Simulation summary

Cd5S3Se2 (space group R3m) (-0.5% biaxial strain in the (11-20) plane) was studied in DFT (PBEsol), where its electron effective mass m* equals 0.08 m0. SnSi<sub>3</sub>Ge<sub>4</sub> (space group P-4m2) (-0.8% uniaxial strain along [001]) was studied in GFN1-xTB (tight binding) (remark: without LO-TO splitting), where its highest optical phonon frequency at Γ equals 345 1/cm. WMo2 (space group Fmmm) (-2% uniaxial strain along [010]) was studied in DFT (PBE), where its longest W–X distance (X = first-shell neighbor) equals 2.766 Å and its strain averaged over the two transverse directions equals 0.650 %. 4H-SiC (+1.6% uniaxial strain along [1-100]) was studied in DFT (PBEsol), where its strain averaged over the two transverse directions equals -0.238 %. cristobalite-type GeO<sub>2</sub> (space group P4<sub>1</sub>2<sub>1</sub>2) (-2.4% biaxial strain in the (001) plane) was studied in DFT (PBE), where its strain along the (001) plane normal equals 1.269 %. YNi<sub>2</sub>B<sub>2</sub>Si (space group I4/mmm) was studied in rSCAN (remark: doubtful: it includes the strain energy of another functional's geometry), where its formation enthalpy equals -0.17 eV/atom. Within HSE06@PBE, NaNbO<sub>3</sub> (space group R3m) is found to have a calculated bandgap of 4.11 eV. Experimentally, NaNbO3 (orthorhombic perovskite, Pbcm) has a band gap of 3.45 eV. Within DFT (PBE), BiInO<sub>3</sub> (space group Pnma) is found to have a mean atomic volume of 14.2 Å³ per atom. Measurements on it find a volume of 13.99 Å³/atom (diffraction). Heusler MnNi<sub>2</sub>Sn (-2% uniaxial strain along [110]) was studied in MACE-MPA-0 (machine-learned potential), where its mean atomic volume equals 13.9 Å³ per atom. In experiments on unstrained MnNi2Sn (Fm-3m), the volume is 13.85 Å³/atom (diffraction). NaSb<sub>2</sub>NbO<sub>6</sub> (space group P4mm) (at 1 GPa) was studied in r²SCAN+rVV10, where its hole effective mass (harmonic mean over directions) equals 1.079 m0. Within DFT (PBEsol), HfTiSn2O8 (space group I-42m) is found to have a calculated bandgap of 2.36 eV. hcp Ni was studied in DFT (LDA), where its net magnetic moment μ equals 0.61 Bohr magnetons per atom. In experiments on Ni (Fm-3m), the saturation moment per atom is 0.6 μB (bulk). TiTaWSi<sub>6</sub> (space group P2) (-1.5% uniaxial strain along [001]) was studied in DFT (r2SCAN), where its lattice parameter a equals 4.696 Å, its unit cell dimension b equals 6.511 Å, its lattice constant c equals 4.645 Å, its density equals 7.799 g cm⁻³, its avg. NN distance r<sub>NN</sub> equals 2.529 Å and its minimum first-shell coordination distance d<sub>min</sub> of W equals 2.562 Å. Co7Ge2Si2 (space group P3m1) was studied in PET-OMat-S (machine-learned potential), where its mean atomic volume equals 11.9 Å³ per atom. Within SevenNet-l3i5 (machine-learned potential), Mg<sub>2</sub>GeSiO<sub>6</sub> (space group R3) is found to have a mean atomic volume of 9.5 Å³ per atom. BaSrZr<sub>2</sub>O<sub>6</sub> (space group Pmm2) was studied in DFT (PBEsol), where its mean atomic volume equals 14.4 Å³ per atom. TaCrN2 (space group Imm2) was studied in PW91, where its formation enthalpy equals -1.03 eV/atom. Within PET-OMat-S+D3(BJ) (machine-learned potential), rhombohedral WS<sub>2</sub> (-0.75% biaxial strain in the (0001) plane) is found to have an energy relative to the unstrained structure of 1.847 meV per atom and a mean biaxial stress (tension positive) of -2.188 GPa. A sheet of Zr3SSe3Te2 was studied in hybrid DFT (HSE06) (remark: doubtful: this k-mesh is coarse for a metal), where its ionization potential (IP) equals 5.35 eV. SrHCl (space group P4/nmm) was studied in DFT (LDA), where its mean atomic volume equals 18.2 Å³ per atom. Experimentally, it has a volume of 19.50 Å³/atom (diffraction). Within MACE-MPA-0 (machine-learned potential), In<sub>3</sub>P<sub>2</sub>Sb (space group I-4m2) is found to have a lowest ω<sub>opt</sub>(Γ) (< 0 if imaginary) of 51.43 1/cm. CdZnS<sub>2</sub> (space group P-4m2) was studied in DFT (PBEsol), where its energy relative to the R3m phase equals -15.23 meV per atom. Within DFT (r2SCAN), Pd5TlAs (space group P4/mmm) (+2% uniaxial strain along [100], other dimensions held) is found to have an avg. NN distance r<sub>NN</sub> of 2.619 Å, a minimum first-shell coordination distance d<sub>min</sub> of Pd of 2.502 Å and a longest Pd–X distance (X = first-shell neighbor) of 2.934 Å. delafossite YCuO<sub>2</sub> (space group R-3m) (at 1.5 GPa) was studied in hybrid DFT (HSE06), where its calculated smallest direct gap equals 4.050 eV. InBPAs (space group P3m1) (+1.6% biaxial strain in the (10-10) plane, other dimensions held) was studied in DFT (PBEsol), where its avg. NN distance r<sub>NN</sub> equals 2.163 Å, its minimum first-shell coordination distance d<sub>min</sub> of In equals 2.470 Å and its longest In–X distance (X = first-shell neighbor) equals 2.655 Å. W2IrNi (space group Pmmm) was studied in SevenNet-l3i5 (machine-learned potential) (remark: doubtful: it relaxed to a cell whose proportions differ from the given one's by over 8%), where its lowest ω<sub>opt</sub>(Γ) (< 0 if imaginary) equals 71.60 1/cm. CoSi (space group P6<sub>3</sub>/mmc) was studied in DFT (PBEsol), where its density of states N(E) averaged over approximately E<sub>F</sub> ± 0.2 eV equals 0.848 states/eV per atom and its energy relative to the P213 phase equals 782.8 meV per atom. Within DFT (PBEsol), TaMoN<sub>2</sub> (space group C2/m) (-1.6% uniaxial strain along [010]) is found to have a density of states N(E) averaged over approximately E<sub>F</sub> ± 0.4 eV of 0.379 states/eV per atom. Within PW91, CaAu<sub>2</sub>O<sub>4</sub> (space group I4<sub>1</sub>/a) (remark: doubtful) is found to have a hole effective mass (harmonic mean over directions) of 3.836 m0. Within DFT (r2SCAN), β-BiAsO<sub>4</sub> (remark: doubtful: it includes the strain energy of another functional's geometry) is found to have a formation enthalpy of -1.47 eV/atom. Measurements on BiAsO4 (phase not stated) find a formation enthalpy of -795.21 kJ/mol (298.15 K). Within DFT (PBEsol), PtCu (space group P6<sub>3</sub>/mmc) is found to have a density of 16.06 g cm⁻³, an avg. NN distance r<sub>NN</sub> of 2.638 Å, a lattice parameter a of 2.690 Å, a lattice constant c of 8.532 Å and a mean bond length between the Pt site and its 12 nearest neighbours of 2.664 Å. Experiment gives PtCu (hongshiite, R-3m) a density of 15.75 g/cm³. Within PET-MAD-S 1.6 (machine-learned potential), TiTa2Nb2Ru5 (space group P4/mmm) (remark: without LO-TO splitting) is found to have a highest optical phonon frequency at Γ of 231 1/cm.